Calculated properties

MgCu5 [R32, No. 155] by GGA-PBEsol => density of electronic states g(E) within roughly 0.2 eV on either side of the Fermi level 0.301 states/eV per atom, direction-averaged ω_p 7.347 eV, in-plane Drude plasma frequency 7.160 eV, free-carrier plasma energy in the c direction 7.707 eV, ⟨ρλ⟩ (orientational average) 8.683 10⁻¹⁶ Ω m², ρ_0λ within the basal plane 9.054 10⁻¹⁶ Ω m²
CuNaC2 [P4/mmm, No. 123], (110) in-plane biaxial strain of +2% by r2SCAN+D4 => computed E_g^dir 1.231 eV
Al2CuMo [P4/mmm, No. 123] by HSE => bulk modulus K 157 GPa
CuAu-ordered InAgSe2 [P-4m2, No. 115] by PET-MAD-S 1.6 (machine-learned potential) (remark: without LO-TO splitting) => top zone-centre optical mode 207 1/cm; vs expt.: InAgSe2 (I-42d): highest zone-centre phonon = 219 cm⁻¹ (single crystal, polarised far-infrared reflectivity at room temperature)
HfSe2 [R-3m, No. 166], at 1 GPa by revPBE0 => computed E_g^dir 2.914 eV; vs expt.: HfSe2 (1T, P-3m1) at ambient pressure: smallest direct gap = 2.02 eV (reflectivity)
Au2AgIn2Sn [P-4m2], -2.25% biaxial strain in the (001) plane by PET-OMAD-S (machine-learned potential) (remark: without LO-TO splitting) => top zone-centre optical mode 158 1/cm
inverse perovskite SnSr3O, uniaxial strain ε = +0.8% along [001] by AM05 => total energy per atom referenced to zero strain 0.407 meV atom⁻¹, stress along the uniaxial loading direction (positive for tension) 0.640 GPa
half-Heusler AlLiSi by GGA-PBEsol => mass per unit volume 2.006 g/cm³, mean NN distance 2.555 Å, length of lattice vector a 5.900 Å, avg. NN distance at the Si site (8 neighbors) 2.555 Å; vs expt.: a = 5.922 Å (MgAgAs type)